| crystal | symmetry | case | method | remark | result | measured |
|---|---|---|---|---|---|---|
| TiNi6As | P4/mmm, #123 | - | MACE-MPA-0 (machine-learned potential) | - | formation energy -0.32 eV/atom | - |
| Pd3C | R-3c, #167 | - | MVS | - | density of states within about 0.2 eV of the Fermi level 0.398 states/eV per atom | - |
| lead sulphide (PbS) | Cmcm, #63 | - | GLLB-SC | - | hole mass (harmonic mean over directions) 0.255 m_e | PbS (Fm-3m): hole mass = 0.1 m_e (approximate) |
| LiAgSc2Se4 | I-4, #82 | - | GGA-PBEsol | without LO-TO splitting | highest zone-center phonon frequency 310 cm-1 | - |
| Pt7Ge3Si | P-6m2, #187 | - | GGA-PBEsol | - | volume 15.6 Å³/atom | - |
| Ba2Lu2O5 | Ima2, #46 | - | MACE-MPA-0 (machine-learned potential) | - | volume 18.1 Å³/atom | - |
| Kr | Fm-3m | at 4.5 GPa | revTPSS | doubtful | hole mass (harmonic mean over directions) 1.173 m_e | - |
| Na2SiSe3 | Cmc21 | +0.5% biaxial strain in the (001) plane | HSE | - | theoretical smallest direct gap 3.411 eV; hole mass (harmonic mean over directions) 1.000 m_e; energy relative to the unstrained cell 0.086 meV/atom; mean in-plane stress, positive in tension 0.272 GPa | - |
| Mn3SiTe4 | I-42m | - | GGA-PBEsol | not the ground state | density of states within about 0.2 eV of the Fermi level 0.718 states/eV per atom; spin polarisation near the Fermi level -94.13 %; largest spin moment on one atom 3.960 μB | - |
| cadmium metagermanate (CdGeO3) | R-3c, #167 | - | TASK | - | onset of strong absorption (10 per μm) 4.585 eV; reflectance at 589 nm 10.56 %; refractive index at 589 nm 1.963; extinction coefficient at 589 nm 0.000; refractive index at 193 nm 2.178; extinction coefficient at 193 nm 0.413 | - |
| C2H6N10S2 | P-1, #2 | - | rVV10 | doubtful: two programs disagree under rVV10 | mean electron effective mass 2.92 m_e | - |
| Ti2WMoCo8 | P3m1, #156 | [0001]–[1-100] shear strain: +3.6% | r²SCAN | doubtful | density of states within about 0.4 eV of the Fermi level 1.084 states/eV per atom; spin polarisation near the Fermi level -34.93 %; largest spin moment on one atom 1.774 μB; energy relative to the unstrained cell 3.285 meV/atom; shear stress 2.335 GPa | - |
| Ti2Sn | P63/mmc, #194 | - | DFT-LDA | - | formation energy -0.41 eV/atom | - |
| C5FeO5 | C2/c | +1.2% biaxial strain in the (100) plane | r2SCAN+D3(BJ) | - | volume 15.3 Å³/atom | unstrained C5FeO5 (C2/c): volume = 16.01 Å³/atom (diffraction) |
| C4H5N2O3P | P21/c, #14 | 1 GPa | DFT-LDA | doubtful | hole mass (harmonic mean over directions) 2.322 m_e | - |
| WRe3P6Sb2 | Cm, #8 | - | r²SCAN | - | formation energy -0.08 eV/atom | - |
| tungsten telluride (WTe2) | P63mc, #186 | - | RPA@r2SCAN | - | formation energy 0.08 eV/atom | WTe2 (Pmn21): formation enthalpy = -38 kJ/mol (single crystal, 298.15 K, fluorine combustion calorimetry) |
| VWRu2Ni4Si10 | C2, #5 | - | r²SCAN | - | density of states within about 0.4 eV of the Fermi level 0.267 states/eV per atom | - |
| Mn2Fe2PdPt5Ni6 | Fmm2, #42 | - | GGA-PBEsol | - | density of states within about 0.4 eV of the Fermi level 0.808 states/eV per atom; spin polarisation near the Fermi level -13.87 %; largest spin moment on one atom 3.507 μB | - |
| NbAs6O12 | R-3, #148 | - | HSE | - | theoretical band gap 0.00 eV | - |
| Ba3Ag3AuIn2 | Cm, #8 | (100) biaxial strain, ε = +0.5% | DFT-LDA | - | density of states within about 0.2 eV of the Fermi level 0.646 states/eV per atom | - |
| Pb4Sn2STe5 | P3m1 | - | HSE | - | theoretical smallest direct gap 0.652 eV | - |
| Mo4Al | I4/m | - | PET-OMat-S (machine-learned potential) | - | volume 15.6 Å³/atom | - |
| Ti3Co7 | C2/m | at 5 GPa | SevenNet-0 (machine-learned potential) | - | volume 11.6 Å³/atom | - |
| CoNiFeCu | Pmm2, #25 | (001) in-plane biaxial strain of +3%, no out-of-plane cell relaxation | r²SCAN | - | density of states within about 0.2 eV of the Fermi level 0.740 states/eV per atom; spin polarisation near the Fermi level -60.24 %; largest spin moment on one atom 2.985 μB | - |
| NbAlRu | Pmma | - | r2SCAN+D3(BJ)-ATM | - | volume 15.4 Å³/atom | - |
| Ni3Zn2PtCu9 | Cm, #8 | - | GGA-PBEsol | - | volume 11.6 Å³/atom | - |
| C24H14N2O2Te2 | P21/c, #14 | - | rVV10 | - | volume 10.7 Å³/atom | - |
| Zn3STe2 | P3m1, #156 | +0.5% uniaxial strain parallel to [1-100] | HSE | - | theoretical band gap 1.20 eV | - |
| Ti3PtS8 | R-3m, #166 | (0001) in-plane biaxial strain of +4.5%, no out-of-plane cell relaxation | GW (G0W0 from HSE06) | - | theoretical band gap 1.48 eV | - |
| In3Te4 | R-3m | +3% uniaxial strain along [0001] | vdW-DF | - | density of states within about 0.2 eV of the Fermi level 0.200 states/eV per atom | - |
| Hg2Cd3Se4Te | Imm2, #44 | (100) biaxial strain, ε = -1% | r²SCAN | - | volume 30.1 Å³/atom | - |